DFT results

ordered Ta0.25Nb0.75C (Pmmm) (+3% uniaxial strain along [001], other dimensions held) was studied in r²SCAN, where its DOS within ~0.2 eV of EF equals 0.341 states/eV per atom, its energy relative to the unstrained structure equals 16.55 meV/atom and its axial stress under uniaxial loading (tensile positive) equals 15.33 GPa.

Within GGA-PBE, Co1 Cu1 W2 (P4/mmm) is found to have a DOS within ~0.2 eV of EF of 0.864 states/eV per atom and an average Fermi velocity of 3.619 10⁵ m/s.

Al2 Ni1 Pt1 (Pmn2_1) was studied in DFT-LDA, where its DOS within ~0.2 eV of EF equals 0.355 states/eV per atom.

ordered PbGe0.25Sn0.75 (Cm) was studied in GGA-PBEsol, where its DOS within ~0.2 eV of EF equals 0.180 states/eV per atom.

As2 Ge1 Pb1 (R3m) was studied in r²SCAN+rVV10, where its DOS within ~0.2 eV of EF equals 0.105 states/eV per atom.

Within GGA-PBEsol, Al1 Au1 Cd1 S4 (R3m) is found to have a DOS within ~0.2 eV of EF of 0.443 states/eV per atom.

AlW (Cmmm) was studied in r²SCAN, where its DOS within ~0.2 eV of EF equals 0.427 states/eV per atom and its average Fermi velocity equals 7.690 10⁵ m/s.

Within r²SCAN+rVV10, As1 Bi2 In2 Lu1 (P-6m2) is found to have a DOS within ~0.2 eV of EF of 0.039 states/eV per atom.

Within GGA-PBE, Pt4AgZnIn2 (P4/mmm) is found to have a DOS within ~0.2 eV of EF of 0.239 states/eV per atom.

Within GGA-PBE, MgAl4 (R-3m) is found to have a DOS within ~0.2 eV of EF of 0.427 states/eV per atom.

MnZnOTe (P3m1) was studied in PBE+U, where its DOS within ~0.2 eV of EF equals 0.085 states/eV per atom, its spin polarization ratio near the Fermi energy equals 41.21 % and its max. atomic spin moment ms equals 4.491 μ_B.

Pt3 Sn2 Zn3 (Pmm2) (+1% uniaxial strain along [100]) was studied in DFT-LDA, where its DOS within ~0.2 eV of EF equals 0.299 states/eV per atom.

Within GGA-PBEsol, Al3 Pt1 (Pm-3m) is found to have a DOS within ~0.2 eV of EF of 0.436 states/eV per atom and an average Fermi velocity of 6.773 10⁵ m/s.

Within LDA (VWN), tungsten mononitride (P6_3mc) (+3% biaxial strain in the (0001) plane) is found to have a DOS within ~0.2 eV of EF of 0.748 states/eV per atom and an average Fermi velocity of 3.548 10⁵ m/s.

In3AuSn (Cm) (-3% uniaxial strain along [010]) was studied in GGA-PBE, where its DOS within ~0.2 eV of EF equals 0.437 states/eV per atom, its energy relative to the unstrained structure equals 0.720 meV/atom and its axial stress under uniaxial loading (tensile positive) equals -0.208 GPa.

PrAlGe (I41md) was studied in DFT-LDA, where its DOS within ~0.2 eV of EF equals 4.045 states/eV per atom, its spin polarization ratio near the Fermi energy equals 91.18 % and its max. atomic spin moment ms equals 1.958 μ_B. In the lab, it shows an ordered moment of 2.29 μB (for Pr, at 1.6 K, by neutron diffraction, on a powder).

Within r²SCAN, ordered W0.375Mo0.625 (C2) (+2.4% biaxial strain in the (001) plane) is found to have a DOS within ~0.2 eV of EF of 0.523 states/eV per atom and an avg. in-plane stress (+ = tension) of 10.58 GPa.

Ba1 Cr1 Sb2 (I4/mmm) was studied in GGA-PBEsol, where its DOS within ~0.2 eV of EF equals 0.784 states/eV per atom and its max. atomic spin moment ms equals 3.956 μ_B.

collapsed tetragonal Ca122 (I4/mmm) (-0.8% biaxial strain in the (110) plane) was studied in LDA (VWN), where its DOS within ~0.2 eV of EF equals 0.478 states/eV per atom.

Within MS2, niobium disulphide (P-3m1) (on the lattice of PtS2) is found to have a DOS within ~0.2 eV of EF of 0.870 states/eV per atom and an average Fermi velocity of 3.316 10⁵ m/s.

Within GGA-PBEsol, As3 Bi1 Mg6 (R-3m) (+1.5% biaxial strain in the (0001) plane, other dimensions held) is found to have a DOS within ~0.2 eV of EF of 0.173 states/eV per atom, an energy relative to the unstrained structure of 4.024 meV/atom and an avg. in-plane stress (+ = tension) of 1.658 GPa.

Na3 S2 Se1 (P4/mmm) was studied in DFT-LDA, where its DOS within ~0.2 eV of EF equals 0.316 states/eV per atom.

Co2 Ni1 Pt1 (Cmmm) was studied in GGA-PBEsol, where its DOS within ~0.2 eV of EF equals 1.099 states/eV per atom, its average Fermi velocity equals 3.203 10⁵ m/s, its spin polarization ratio near the Fermi energy equals -67.48 % and its max. atomic spin moment ms equals 1.714 μ_B.

Ga1 In1 N1 Sb1 (Pmc2_1) (-2% uniaxial strain along [001]) was studied in MS2, where its DOS within ~0.2 eV of EF equals 0.113 states/eV per atom.